DFT results

formula & symmetry & case & method & remark & result & experiment \\
\hline
GdPd & Pm3̄m & - & r²SCAN & - & calculated energy gap 0.00 eV & - \\
Y₆PdTe₂ & Pnma & - & r²SCAN+rVV10 & - & bulk elastic modulus 62 GPa & - \\
Nd3IrSi2 & Pnma & (100) surface & r²SCAN & - & work function 2.84 eV & - \\
(001)-oriented Ta₃O₈ surface & Pmc2₁ & - & r²SCAN & perhaps lowered by a distortion & surface energy σ 0.68 J m-2 & - \\
NdCuOTe & P4/nmm & - & r²SCAN+rVV10 & - & volume 19.5 Å³ per atom & - \\
ScGe₂ & Cmcm & Fe at infinite dilution & r²SCAN & - & solution energy of Fe relative to its pure element 1.20 eV; enthalpy of dissolution per Fe atom at saturation 1.36 eV; lattice volume change per dissolved iron atom -0.9 Å3; E_bind(Fe–vac) 0.55 eV & - \\
(010)-oriented Nb₅Te surface & Cmmm & - & the study of adsorption in HSE06 (starting from r²SCAN's structures) & - & DFT-HSE06 adsorption energy of atomic hydrogen -0.99 eV; DFT-HSE06 adsorption energy of atomic nitrogen -2.86 eV; HSE06 adsorption energy difference ΔE_H* − ΔE_N* 1.86 eV & - \\
inverse perovskite Yb₃PbO & - & - & r²SCAN & - & volume 22.0 Å³ per atom & volume 22.94 Å³/atom (diffraction) \\
AuBe₈Sn₃Si₄As₁₆ & I4̄ & - & r²SCAN & - & density 4.95 g/cc; ΔE vs. competing phases 60 meV atom⁻¹; E_coh per atom 3.57 eV per atom; DOS at EF 0.19 per eV per atom & - \\
Y₂ZnS₄ & Pnma & - & an estimate of Ce³⁺'s light (PBEsol ΔSCF and a learned potential's force constants, scaled to measurement) & - & estimated Ce³⁺ 5d→4f emission energy 2.44 eV & - \\
HfZn & Pm3̄m & - & r²SCAN & - & shear modulus of elasticity 55 GPa; Young's modulus of elasticity 144 GPa & - \\
UHfN₂ & R3̄m & - & r²SCAN & - & density 14.11 g/cc; ΔE vs. competing phases -43 meV atom⁻¹; E_coh per atom 7.14 eV per atom; DOS at EF 0.33 per eV per atom & - \\
Ca₂BiVO₆ & Cmc2₁ & - & HSE06, of the electrons alone, at long wavelengths & - & refr. index 1.892; n_max − n_min 0.147 & - \\
OsPt₁₅Si₈ & F4̄3m & - & r²SCAN & - & shear modulus of elasticity 72 GPa; Young's modulus of elasticity 196 GPa & - \\
Ta₃C & R3̄m & - & GGA-PBEsol & - & magnetic moment per atom 0.00 μB/atom & - \\
PrIrSb & Pnma & - & r²SCAN & - & shear modulus of elasticity 52 GPa; Young's modulus of elasticity 138 GPa & - \\
Ca3Ru2O7 & I4/mmm & - & r²SCAN & the magnetic order is undecided & magnetic moment per atom 0.34 μB/atom & - \\
Zr₅Si₄ & P2₁/c & spin polarisation off & r²SCAN & - & volume 18.5 Å³ per atom & - \\
LiCoAs & P4/nmm & - & r²SCAN+rVV10 & - & bulk elastic modulus 77 GPa & - \\
(112̄3)-oriented PdAg₆ surface & R3̄m & - & r²SCAN & - & work function 4.20 eV & - \\
(110)-oriented Mn₃Ru surface & Cmcm & - & r²SCAN & - & surface energy σ 2.29 J m-2 & - \\
ordered BeTe$_{0.75}$Se$_{0.25}$ & P$\bar{4}$m2, no. 115 & substitutional Ag on the Be site & r²SCAN, against HSE06's band edges & - & acceptor level above the VBM 0.49 eV; deepest defect level measured from the nearest band edge 0.49 eV & - \\
Pr2Pt3 & Cmce & - & r²SCAN & - & shear modulus of elasticity 35 GPa; Young's modulus of elasticity 97 GPa & - \\
(103)-oriented NdNi₂As₂ surface & I4/mmm & - & r²SCAN & - & adsorption energy E_ads of F at the r2SCAN level -1.308 eV & - \\
CdZnSe2 & P-4m2 & - & HSEsol & - & calculated smallest direct band-gap energy Eg,dir 1.74 eV; calculated band-gap energy (incl. SOC) 1.60 eV; density 5.58 g/cc; ΔE vs. competing phases 13 meV atom⁻¹ & CdZnSe2 (alloy, F-43m): band gap 2.1 eV (experimental value quoted from Adachi's 2009 compilation) \\
Sn₂O₃ & R3̄ & - & r²SCAN+rVV10 & - & bulk elastic modulus 40 GPa & - \\
Pr₂Ni₂In & P4/mbm & - & r²SCAN & 4f moments left out & magnetic moment per atom 0.00 μB/atom & - \\
CaTaPd6 & P4/mmm & - & r²SCAN & - & calculated energy gap 0.00 eV & - \\
Re₇B₃ & P6₃mc & - & r²SCAN & - & magnetic moment per atom 0.00 μB/atom & - \\
CaLa₂HfO₆ & R3̄ & - & HSE06 & - & heat of formation -3.47 eV per atom & - \\
YRuSn₂ & Cmcm & - & r²SCAN & - & heat of formation -0.56 eV per atom & - \\
Hf₁₂Ti₃₆C₂₅ & P3̄1m & spin polarisation off & r²SCAN & - & calculated energy gap 0.00 eV & - \\